## BiNbO4 (bismuth niobate) [I41/amd]
HSE06 results
calculated E_gap: 3.91 eV
lab value: BiNbO4 (Pnna): band gap = 3.08 eV (powder, diffuse reflectance)